DFT results

Crystal & Symmetry & Case & Method & Remark & Result & measured \\
\hline
rock-salt InP & Fm-3m & - & HSE06 & - & average DOS within approximately ±0.2 eV of the Fermi level 0.417 states/eV per atom; average Fermi velocity 8.241 10⁵ m/s & - \\
wurtzite BeS & - & +1% biaxial strain in the (0001) plane & HSE06+BSE & - & real part of the complex refractive index at 589 nm with excitonic effects 2.483 & - \\
Ga2La3 & I4/mmm & +3% biaxial strain in the (001) plane & r2SCAN & - & V/N 28.5 Å³ per atom & - \\
GaSc2P & R-3m & - & r2SCAN & - & softest optical mode frequency at q = 0 (negative if unstable) 138.5 1/cm & - \\
stannite CdCu2GeS4 & - & - & LDA & doubtful: it includes the strain energy of another functional's geometry & ΔHf -0.50 eV atom⁻¹ & - \\
Ga2CuLaAg & I-4m2 & - & PBEsol & without LO-TO splitting & highest-frequency Γ mode without LO–TO splitting 219 1/cm & - \\
SnSi2 & Imma & -2.25% biaxial strain in the (001) plane & optB88-vdW & - & average DOS within approximately ±0.2 eV of the Fermi level 0.146 states/eV per atom & - \\
ordered AgSn0.5Ge0.5Br3 & R3 & - & SCAN+rVV10 & doubtful: it includes the strain energy of another functional's geometry & ΔHf -0.70 eV atom⁻¹ & - \\
rocksalt TiC & - & +1.5% uniaxial strain along [001] & AM05 & - & V/N 10.0 Å³ per atom & unstrained TiC (Fm-3m): volume 10.13 Å³/atom (diffraction) \\
Ti4IrAu & P4/mmm & - & LDA & - & theoretical VBM–CBM gap 0.00 eV & - \\
ordered Zn0.5Hg0.5InF5 & P-1 & - & WC & doubtful: it includes the strain energy of another functional's geometry & ΔHf -2.15 eV atom⁻¹ & - \\
Zn3Se2Te & P3m1 & - & Stillinger-Weber (force field) & without LO-TO splitting & highest-frequency Γ mode without LO–TO splitting 323 1/cm & - \\
TaTiN2 & Cmc21 & - & r2SCAN & - & EPC constant λ 0.527; mean free path of electrons at 300 K 3.054 nm & - \\
PtCu2Sn2 & P-6m2 & - & r2SCAN & - & V/N 18.3 Å³ per atom & - \\
beta-SiC & - & - & PBEsol & - & orientation-averaged phonon thermal conductivity at 300 K 476.6 W/(m K); orientation-averaged phonon thermal conductivity at 300 K for isotopically pure material 556.1 W/(m K) & thermal conductivity 4.9 W/(cm K) (β) \\
LiNaAl2S4 & I-4 & - & PBE0 & - & V/N 21.4 Å³ per atom & - \\
AlScY2S6 & R3 & - & MACE-MPA-0+D3(BJ) (machine-learned potential) & - & softest optical mode frequency at q = 0 (negative if unstable) 95.95 1/cm & - \\
GaNiHf2 & P4/mmm & - & WC & - & theoretical VBM–CBM gap 0.00 eV & - \\
RhAuAg4 & Pmmm & - & HSE06 & - & total magnetic moment per atom 0.16 Bohr magnetons per atom & - \\
chalcopyrite SnZnAs2 & - & -2.4% uniaxial strain along [001] & HSE06 & - & a-axis length 5.932 Å; unit cell dimension c 11.51 Å; density 5.476 g/cc; average nearest-neighbor distance ⟨dNN⟩ 2.512 Å; distance from arsenic to the closest atom in its first coordination shell 2.479 Å; maximum first-shell bond length around arsenic 2.611 Å & unstrained SnZnAs2 (I-42d): a = 5.851, c = 11.703 Å (experimental value quoted from earlier work); unstrained SnZnAs2 (chalcopyrite, I-42d): density 5.534 g/cm³ (X-ray) \\
CaPt3B & P-6m2 & - & PBEsol & - & V/N 15.2 Å³ per atom & - \\
Al3PdRu2 & Cmmm & - & PBEsol+DMFT & - & maximum dynamically screened moment of a d shell in the paramagnetic state 0.031 Bohr magnetons; largest instantaneous d-electron local moment 1.356 Bohr magnetons; mass enhancement factor 1.095 & - \\
GaTiSi & Cmcm & - & HSE06 & - & average DOS within approximately ±0.2 eV of the Fermi level 0.340 states/eV per atom & - \\
NbZrCGe & P-3m1 & - & PBEsol & - & electron-phonon resistivity at 300 K 23.8 micro-ohm cm & - \\